{"compound": "Ba₂CuAgSb₂", "space_group": "P3̄m1", "system": "superlattice, 2/2 stacking", "method": "HSE06", "theoretical band gap Eg [eV]": 0.49}
{"compound": "HfNbCSe", "space_group": "P6̄m2", "method": "LDA", "theoretical band gap Eg [eV]": 0.00}
{"compound": "Zr3Cd", "space_group": "Pm-3n", "method": "HSE06", "theoretical band gap Eg [eV]": 0.00}
{"compound": "Sc2SiSe", "space_group": "Cmcm", "method": "HSE06", "theoretical band gap Eg [eV]": 0.00}
{"compound": "MgHfNbC", "space_group": "P2/c", "system": "2 + 2 superlattice", "method": "HSE06", "theoretical band gap Eg [eV]": 0.00}
{"compound": "hcp Ag", "observed": "Ag (phase not stated): band gap 0 eV (a metal, no gap)", "method": "LDA", "theoretical band gap Eg [eV]": 0.00}
{"compound": "SrY2Se4", "space_group": "P2/m", "method": "r2SCANh", "theoretical band gap Eg [eV]": 2.21}
{"compound": "GaBiAl2O6", "space_group": "R3", "system": "1 + 1 superlattice", "method": "B3PW91", "theoretical band gap Eg [eV]": 4.18}
{"compound": "PbSe₂", "space_group": "Pnnm", "method": "GW (G0W0@HSE06)", "theoretical band gap Eg [eV]": 1.10}
{"compound": "TaVPd", "space_group": "P4mm", "system": "superlattice, 1/1 stacking", "method": "LDA", "theoretical band gap Eg [eV]": 0.00}
{"compound": "Ni₃Cd", "space_group": "P6₃/mmc", "method": "HSE06", "remark": "doubtful: the cell isn't fully relaxed", "theoretical band gap Eg [eV]": 0.00}
{"compound": "YLuBi₂O₈", "space_group": "C2", "system": "superlattice, 1/1 stacking", "method": "r2SCAN", "theoretical band gap Eg [eV]": 1.10}
{"compound": "Ir₃Rh₃Sn₂", "space_group": "R3̄m", "system": "superlattice, 2/2 stacking", "method": "OFR2", "theoretical band gap Eg [eV]": 0.00}
{"compound": "SrPd₂GaSi", "space_group": "P4/nmm", "method": "PBEsol", "theoretical band gap Eg [eV]": 0.00}
{"compound": "Cs₂MnCdBr₆", "space_group": "P3̄m1", "system": "superlattice, 1/1 stacking", "method": "DD-r2SCANH", "theoretical band gap Eg [eV]": 5.45}
{"compound": "ordered GaSe₀.₅S₀.₅", "space_group": "P6₃mc", "method": "MN12-SX", "theoretical band gap Eg [eV]": 2.11}
{"compound": "ordered Cs₀.₅K₀.₅TlPb", "space_group": "P4mm", "method": "HSE06", "theoretical band gap Eg [eV]": 0.00}
{"compound": "scheelite-type ZrSiO₄", "observed": "ZrSiO4 (body-centred tetragonal, I41/amd): band gap 6.5 eV (approximate experimental value)", "method": "HSE06", "theoretical band gap Eg [eV]": 6.00}
{"compound": "Ta₅V₅Cu₂", "space_group": "Pmmm", "system": "superlattice, 1/1 stacking", "method": "r2SCAN+SOC", "theoretical band gap Eg [eV]": 0.00}
{"compound": "SrCo₂Ga₂", "space_group": "Fddd", "method": "HSE06", "theoretical band gap Eg [eV]": 0.30}
{"compound": "YLuLa₆O₂", "space_group": "Pmma", "system": "superlattice, 2/2 stacking", "method": "HSE06", "theoretical band gap Eg [eV]": 0.00}
{"compound": "LaYZn2As2O2", "space_group": "P4mm", "system": "1 + 1 superlattice", "method": "HSE06", "theoretical band gap Eg [eV]": 1.62}
{"compound": "CuInSeS", "space_group": "I212121", "system": "1 + 1 superlattice", "observed": "CuInSeS (alloy, I-42d): band gap 1.2 eV", "method": "AM05", "theoretical band gap Eg [eV]": 0.00}
{"compound": "MnCo₂", "space_group": "Fmmm", "method": "SCAN", "theoretical band gap Eg [eV]": 0.00}
{"compound": "W₂IrRh", "space_group": "Pmma", "system": "superlattice, 2/2 stacking", "method": "PBEsol", "theoretical band gap Eg [eV]": 0.00}
{"compound": "HfNiAuAl", "space_group": "P3̄m1", "method": "r2SCAN", "theoretical band gap Eg [eV]": 0.00}
{"compound": "UPt₄Sn", "space_group": "F4̄3m", "method": "HSE06", "theoretical band gap Eg [eV]": 0.00}
{"compound": "MgLa₂C₂", "space_group": "I4/mmm", "method": "HSE06", "theoretical band gap Eg [eV]": 0.00}
{"compound": "CuO", "space_group": "P4₂/mmc", "method": "r2SCAN+rVV10", "theoretical band gap Eg [eV]": 0.00}
{"compound": "SrCaMgH₆", "space_group": "P3̄m1", "system": "superlattice, 2/2 stacking", "method": "rSCAN", "theoretical band gap Eg [eV]": 2.84}
{"compound": "ordered Sn₀.₅Ge₀.₅O₂", "space_group": "Cmmm", "method": "DD-RSH-CAM", "theoretical band gap Eg [eV]": 4.35}
{"compound": "ordered Hf₀.₅Zr₀.₅I₂Cl", "space_group": "C2", "system": "superlattice, 1/1 stacking", "method": "vdW-DF", "theoretical band gap Eg [eV]": 0.00}